Calculated properties

| Compound | Symmetry | Method | Result | experiment |
|---|---|---|---|---|
| ordered Hg₀.₅Cd₀.₅O | Cm, monoclinic | r²SCAN | calculated smallest direct band-gap energy E_g,dir 0.75 eV | - |
| Ba₂SbBSe₅ | Cm, monoclinic | r2SCAN+rVV10 | calculated smallest direct band-gap energy E_g,dir 1.31 eV | - |
| Al(SO₄)F | Pnna, orthorhombic | HSE06 | calculated smallest direct band-gap energy E_g,dir 8.54 eV; density ρ 2.52 g/cm3; signed distance to the hull of all other phases (positive above) -4 meV/atom | - |
| Rb₂CuRhCl₆ | C2/c, monoclinic | HSEsol | calculated smallest direct band-gap energy E_g,dir 2.25 eV; density ρ 3.56 g/cm3; signed distance to the hull of all other phases (positive above) 8 meV/atom | - |
| CrWCl₆ | P6̄2m, hexagonal | r2SCAN+U+rVV10 | calculated smallest direct band-gap energy E_g,dir 2.16 eV | - |
| BaLaScTcO₆ | R3, rhombohedral | r²SCAN | calculated smallest direct band-gap energy E_g,dir 1.66 eV | - |
| SrAg₂GeSe₄ | I222, orthorhombic | HSEsol | calculated smallest direct band-gap energy E_g,dir 0.73 eV; density ρ 5.77 g/cm3; signed distance to the hull of all other phases (positive above) -9 meV/atom | - |
| Li2CO3 | Cmc21 | r2SCAN0 | calculated smallest direct band-gap energy E_g,dir 8.81 eV; density ρ 2.22 g/cm3; signed distance to the hull of all other phases (positive above) 26 meV/atom | Li2CO3 (C2/c): optical gap 7.5 eV (roughly, between 7.1 and 7.6 eV by the onset's assumed shape, at 295 K, by reflection electron energy loss spectroscopy); Li2CO3 (monoclinic, C2/c): density 2.11 g/cm³ (298 K) |
| AgBeSi₃P₅ | P1, triclinic | HSEsol | calculated smallest direct band-gap energy E_g,dir 1.96 eV; density ρ 3.32 g/cm3 | - |
| sodium ozonide (NaO₃) | Pmmn, orthorhombic | r2SCAN+rVV10 | calculated smallest direct band-gap energy E_g,dir 1.55 eV | - |
| lithium hexafluororhodate(IV) (Li₂RhF₆) | P4₂/mnm, tetragonal | r²SCAN | calculated smallest direct band-gap energy E_g,dir 0.29 eV | - |
| Tl3SbS3 | R3m | HSE06 | calculated smallest direct band-gap energy E_g,dir 1.11 eV | - |
| BaGe₂S₅ | P31m, trigonal | HSEsol | calculated smallest direct band-gap energy E_g,dir 2.60 eV; density ρ 3.85 g/cm3 | BaGe2S5 (cubic, Fd-3m): density 3.55 g/cm³ (calculated from X-ray cell) |
| NaInSn2 | P212121 | HSE06 | calculated smallest direct band-gap energy E_g,dir 0.75 eV | - |
| ordered Cs₀.₅Li₀.₅Cl | P4/nmm, tetragonal | r2SCAN0 | calculated smallest direct band-gap energy E_g,dir 7.82 eV; density ρ 3.09 g/cm3; signed distance to the hull of all other phases (positive above) 8 meV/atom | - |
| TlBiF₆ | R3̄m, rhombohedral | r²SCAN | calculated smallest direct band-gap energy E_g,dir 2.64 eV | - |
| LiInSiTe4 | I-4 | HSE06 | calculated smallest direct band-gap energy E_g,dir 2.59 eV | - |
| Na2InSb | Fm-3m | HSE06 | calculated smallest direct band-gap energy E_g,dir 0.21 eV | - |
| potassium tetraiodozincate (K₂ZnI₄) | P2₁/m, monoclinic | HSE06 | calculated smallest direct band-gap energy E_g,dir 4.19 eV | - |
| NaNiF₄ | P2₁/c, monoclinic | HSE06 | calculated smallest direct band-gap energy E_g,dir 3.12 eV | - |
| Na3AlAs2 | Ibam | HSE06 | calculated smallest direct band-gap energy E_g,dir 1.77 eV | - |
| Cu₃FeO₄ | P2₁/m, monoclinic | r²SCAN | calculated smallest direct band-gap energy E_g,dir 0.66 eV | - |
| lithium calcium germanate (Li₂CaGeO₄) | I4̄2m, tetragonal | HSE06 | calculated smallest direct band-gap energy E_g,dir 6.29 eV | - |
| CsPb₂Nb₃O₁₀ | P4/mmm, tetragonal | PBE | calculated smallest direct band-gap energy E_g,dir 2.18 eV | - |